Simulation summary

vdW-DF2 predicts that Sc4AsSe3 [Cmmm] (+2% biaxial strain in the (001) plane) has a D(E) averaged from about 0.2 eV below to about 0.2 eV above EF of 0.646 states/eV per atom, an E(ε) − E(0) of 6.467 meV/atom and a mean biaxial stress (tension positive) of 2.417 GPa.
vdW-DF predicts that Ni6Zn2N [P4/mmm] has a D(E) averaged from about 0.2 eV below to about 0.2 eV above EF of 0.716 states/eV per atom.
vdW-DF2 gives NbWCN [No. 109] a D(E) averaged from about 0.2 eV below to about 0.2 eV above EF of 0.555 states/eV per atom.
WC predicts that HfNb3P2 [No. 107] has a D(E) averaged from about 0.2 eV below to about 0.2 eV above EF of 0.595 states/eV per atom.
vdW-DF3-opt1 predicts that Cu3SbTe4 [I-42m] has a D(E) averaged from about 0.2 eV below to about 0.2 eV above EF of 0.404 states/eV per atom.
HSE gives V2PdN [P63/mmc] (on the lattice of Ti2PdN) a D(E) averaged from about 0.2 eV below to about 0.2 eV above EF of 0.519 states/eV per atom.
HSE predicts that RuPtP [No. 216] has a D(E) averaged from about 0.2 eV below to about 0.2 eV above EF of 0.250 states/eV per atom and an average electron speed at the Fermi level of 11.33 10⁵ m/s.
r²SCAN gives ZrV2CuN [No. 123] (keeping the ZrTi2CuN lattice) a D(E) averaged from about 0.2 eV below to about 0.2 eV above EF of 0.711 states/eV per atom.
rSCAN gives PbWF6 [No. 225] (keeping the CaWF6 lattice) (remark: doubtful: the average over energy may be far from the value at the Fermi level itself, and can even change the other way) a D(E) averaged from about 0.2 eV below to about 0.2 eV above EF of 1.931 states/eV per atom.
vdW-DF-cx gives BaPtZn [P63/mmc] a D(E) averaged from about 0.2 eV below to about 0.2 eV above EF of 0.443 states/eV per atom.
TPSS gives Ba2PdLi [R3m] a D(E) averaged from about 0.2 eV below to about 0.2 eV above EF of 0.980 states/eV per atom and an average electron speed at the Fermi level of 2.758 10⁵ m/s.
GGA-PBEsol gives alpha-ditantalum carbide (+2.4% shear deformation between [11-20] and [1-100]) a D(E) averaged from about 0.2 eV below to about 0.2 eV above EF of 0.242 states/eV per atom, an E(ε) − E(0) of 4.111 meV/atom and a shearing stress (τ) of 3.930 GPa.
PBEsol+SOC gives TiAgSn [F-43m] (on the lattice of ScAgSn) a D(E) averaged from about 0.2 eV below to about 0.2 eV above EF of 1.431 states/eV per atom, a highest spin moment of any atom of 0.622 μB and a largest orbital moment magnitude on any atom of 0.016 μB.
r2SCAN-L gives Sc2RhNi [No. 123] (keeping the Sc2RhPd lattice) a D(E) averaged from about 0.2 eV below to about 0.2 eV above EF of 0.536 states/eV per atom and an average electron speed at the Fermi level of 4.909 10⁵ m/s.
DFT-LDA predicts that TiNbMoSi5 [P4/mmm] has a D(E) averaged from about 0.2 eV below to about 0.2 eV above EF of 0.783 states/eV per atom.
r²SCAN gives TiZn2Sb [I-4m2] a D(E) averaged from about 0.2 eV below to about 0.2 eV above EF of 0.475 states/eV per atom, an average electron speed at the Fermi level of 4.063 10⁵ m/s, an unscreened plasma energy averaged over polarisation directions of 3.830 eV, a basal-plane Drude plasma energy ħω_p of 4.090 eV, a free-carrier plasma energy in the c direction of 3.246 eV and a bulk resistivity × MFP, directional mean of 16.29 10⁻¹⁶ Ω m².
r²SCAN predicts that SrAlSn [No. 187] has a D(E) averaged from about 0.2 eV below to about 0.2 eV above EF of 0.361 states/eV per atom and an average electron speed at the Fermi level of 6.715 10⁵ m/s.
r²SCAN predicts that wolfram (+0.5% axial strain in the [111] direction) has a D(E) averaged from about 0.2 eV below to about 0.2 eV above EF of 0.400 states/eV per atom, an average electron speed at the Fermi level of 8.560 10⁵ m/s, an unscreened plasma energy averaged over polarisation directions of 7.490 eV, a basal-plane Drude plasma energy ħω_p of 7.504 eV, a free-carrier plasma energy in the c direction of 7.463 eV and a bulk resistivity × MFP, directional mean of 8.953 10⁻¹⁶ Ω m². Measurements on W (Im-3m) find a product of resistivity and mean free path of 10.1 10⁻¹⁶ Ω m² (film, by Fuchs' model, Fuchs-Sondheimer fit of resistivity against thickness). Measurements on unstrained W (Im-3m) find a plasma energy of 7 eV (infrared surface-wave interferometry), a plasma energy of 6.4 eV and a plasma energy of 6.2 eV (295 K, Drude fit).
HSE gives NbVPt2 [No. 123] a D(E) averaged from about 0.2 eV below to about 0.2 eV above EF of 0.356 states/eV per atom, an average electron speed at the Fermi level of 7.239 10⁵ m/s, a GH of 142.2 GPa, a Young's modulus (Voigt–Reuss–Hill average) of 361.7 GPa, a C11 of 382.0 GPa and a C12 of 255.6 GPa.
BEEF-vdW predicts that TiSnTaSe6 [P3m1] (+2% biaxial strain in the (10-10) plane) has a D(E) averaged from about 0.2 eV below to about 0.2 eV above EF of 0.394 states/eV per atom, an E(ε) − E(0) of 3.147 meV/atom and a mean biaxial stress (tension positive) of 1.010 GPa.
r²SCAN predicts that Pd2Ga3 [P-3m1] (on the lattice of Pd2Al3) has a D(E) averaged from about 0.2 eV below to about 0.2 eV above EF of 0.256 states/eV per atom.
r²SCAN gives Ta3MoSi2C2 [P3m1] a D(E) averaged from about 0.2 eV below to about 0.2 eV above EF of 0.307 states/eV per atom.
GGA-PBEsol predicts that HfRuIrTl [No. 216] has a D(E) averaged from about 0.2 eV below to about 0.2 eV above EF of 0.161 states/eV per atom and an average electron speed at the Fermi level of 4.026 10⁵ m/s.
r2SCAN+rVV10 gives RhAg4 [No. 87] a D(E) averaged from about 0.2 eV below to about 0.2 eV above EF of 0.425 states/eV per atom.
r²SCAN predicts that CSi3 [No. 8] has a D(E) averaged from about 0.2 eV below to about 0.2 eV above EF of 0.086 states/eV per atom.
r²SCAN gives Hf4AuGeC2 [No. 187] (remark: doubtful: the average over energy may be far from the value at the Fermi level itself, and can even change the other way) a D(E) averaged from about 0.2 eV below to about 0.2 eV above EF of 0.429 states/eV per atom.
r2SCAN+SOC gives Lu3HfPd4 [No. 8] (ε = +1.6% along [001], all other strain components zero) a D(E) averaged from about 0.2 eV below to about 0.2 eV above EF of 0.558 states/eV per atom.
DFT-LDA predicts that plumbic oxide [No. 141] (+3% (100) biaxial strain, out-of-plane dimension fixed) has a D(E) averaged from about 0.2 eV below to about 0.2 eV above EF of 0.561 states/eV per atom, an E(ε) − E(0) of 21.34 meV/atom and a mean biaxial stress (tension positive) of 6.912 GPa.
r²SCAN gives InCuSb2 [Cmmm] a D(E) averaged from about 0.2 eV below to about 0.2 eV above EF of 0.429 states/eV per atom, an unscreened plasma energy averaged over polarisation directions of 6.625 eV and a bulk resistivity × MFP, directional mean of 11.59 10⁻¹⁶ Ω m².
WC gives Li2IrSb [F-43m] a D(E) averaged from about 0.2 eV below to about 0.2 eV above EF of 0.460 states/eV per atom, an average electron speed at the Fermi level of 6.798 10⁵ m/s, a GH of 36.15 GPa, a Young's modulus (Voigt–Reuss–Hill average) of 97.20 GPa, a C11 of 122.5 GPa and a C12 of 95.00 GPa.
HSE12 gives Y3ZrO [No. 221] a D(E) averaged from about 0.2 eV below to about 0.2 eV above EF of 0.822 states/eV per atom.
GGA-PBEsol gives ScRhPt2 [No. 123] a D(E) averaged from about 0.2 eV below to about 0.2 eV above EF of 0.808 states/eV per atom and an average electron speed at the Fermi level of 4.346 10⁵ m/s.